First-principles data

At the HSE06 level, TlCuS (P4/nmm) shows a calculated band gap of 0.7 eV.
At the HSE06 level, SnSi₄C (#44) (12 GPa) shows a calculated band gap of 0.0 eV.
According to DSH, KBiS2 (P-3m1) has a calculated band gap of 2.1 eV. Measurements on KBiS2 (R-3m) find a band gap of 1.55 eV (powder, diffuse reflectance).
According to HISS+SOC, AgNa₂Br₃ (#71) (at the lattice parameters of Na₂AgCl₃) has a calculated band gap of 4.3 eV.
According to mBJ, Rb₃KCl₄F₄ (#38) (+5.4% shear deformation between [001] and [100]) has a calculated band gap of 4.3 eV.
According to mBJ, ZrHfN₂O (#107) (ε_[110] = +0.5%, uniaxial) has a calculated band gap of 2.6 eV.
At the r2SCAN+SOC level, orthorhombic PtSi shows a calculated band gap of 0.0 eV. When it is measured, the band gap is 0 eV (B31, a metal, no gap).
At the LDA level, YLaCN₂O₂ (#156) shows a calculated band gap of 3.6 eV.
According to HSE06, CoPdNi4 (P3m1) (-1.2% uniaxial strain along [11-20]) (remark: doubtful: the cell isn't fully relaxed) has a calculated band gap of 0.0 eV.
At the r2SCAN+D3(BJ) level, Zn₃Mg₂Se₄Te (#160) (ε_[11̄00] = -1.2%, uniaxial) shows a calculated band gap of 1.1 eV.
According to r2SCAN, GaAl3Sb3As (Pmm2) (-0.75% biaxial strain in the (100) plane) has a calculated band gap of 0.9 eV.
At the PBEsol level, ZnLaMg₄ (#123) shows a calculated band gap of 0.0 eV.
At the GW (G₀W₀@r2SCAN) level, MgZn2S3 (P-4m2) shows a calculated band gap of 4.0 eV.
According to r2SCANh+SOC, Pb₄RbCs₃I₁₂ (#6) has a calculated band gap of 2.6 eV.
According to r2SCAN, HfSn3O8 (P2) has a calculated band gap of 3.0 eV.
According to HSE06, SnPbSc₂O₆ (#146) (+1% isotropic strain within the (0001) plane) has a calculated band gap of 3.5 eV.
At the HSE06 level, TaO (R-3m) (on the lattice of VO) shows a calculated band gap of 0.0 eV.
At the r2SCAN-L level, Zr3C2N (P-3m1) shows a calculated band gap of 0.0 eV.
At the DSH level, SrO₂ (#63) shows a calculated band gap of 7.1 eV.
At the HSE06+D3(BJ) level, TaSe₂ (#166) (+1.12% shear deformation between [11̄00] and [112̄0]) shows a calculated band gap of 0.0 eV. Measurements on unstrained TaSe2 (phase not stated) find a band gap of 0 eV (a metal, no gap).
According to PBEsol+DMFT, CuCo₂Ba (#8) has a calculated band gap of 0.0 eV.
At the HISS+SOC level, chalcopyrite CuBSe₂ shows a calculated band gap of 2.7 eV.
At the HSE06 level, stannite SnMnCu₂S₄ shows a calculated band gap of 1.3 eV. In the lab, it shows a band gap of 1.59 eV (stannite, direct).
According to HISS, Zn5Ag (P4/mmm) has a calculated band gap of 0.0 eV.
At the OFR2 level, GaNi₂Y₂ (#71) (+1.5% isotropic strain within the (001) plane) shows a calculated band gap of 0.0 eV.
According to HSE06, NbYSe₄ (#15) has a calculated band gap of 0.3 eV.
According to r2SCAN, AgScTe₂ (#164) has a calculated band gap of 0.4 eV.
According to evGW0@r2SCAN, CdPbAg₂Cl₆ (#146) has a calculated band gap of 4.8 eV.
According to HSE06, SnY₂CaO₆ (#146) ((101̄0) in-plane biaxial strain of +4.5%, no out-of-plane cell relaxation) has a calculated band gap of 4.8 eV.
According to HSE06, Cu₂BeSiS₄ (#121) has a calculated band gap of 2.7 eV.
According to HSE06, GaAuSe₂ (#122) has a calculated band gap of 0.2 eV.
According to HSE06, Bi₃GaHf₂ (#115) ((001) in-plane biaxial strain of -4.5%, no out-of-plane cell relaxation) has a calculated band gap of 0.0 eV.